cubic Li2S, (111) in-plane biaxial strain of +2.4% by PBEsol → V/N 15.6 Å³ per atom [experiment: unstrained Li2S (Fm-3m): volume 15.62 Å³/atom (diffraction)]
Mg3Sb2 (space group P-3m1), at 2 GPa by PBE+D4 → V/N 25.3 Å³ per atom [experiment: Mg3Sb2 (P-3m1) at ambient pressure: volume 26.18 Å³/atom (diffraction)]
4H diamond (C) (space group P63/mmc) by HSE06 → computed smallest direct gap 6.832 eV [experiment: C (diamond, Fd-3m): smallest direct gap 7.4 eV (298 K)]
tetragonal NbCo2Ga (space group P4/mmm) by MACE-MPA-0 (machine-learned potential) → c44 82.33 GPa, νH 0.331, longitudinal sound speed in the polycrystalline material 5.572 km s⁻¹, polycrystalline transverse sound velocity 2.800 km s⁻¹, Debye temperature ΘD from the average sound velocity 396.1 K
B2 TiOs, lattice fixed to that of TiMo by PBEsol (remark: doubtful) → average electron speed at the Fermi level 6.042 10⁵ m/s
WC-type TaC (space group P-6m2) by PET-OMAD-S (machine-learned potential) → V/N 11.3 Å³ per atom [experiment: TaC (Fm-3m): volume 11.04 Å³/atom (diffraction)]
C15 ScAl2 by PBE → DOS within ~0.2 eV of EF 0.607 states/eV per atom
cubic Y3PbC (space group Pm-3m) by LDA → V/N 22.2 Å³ per atom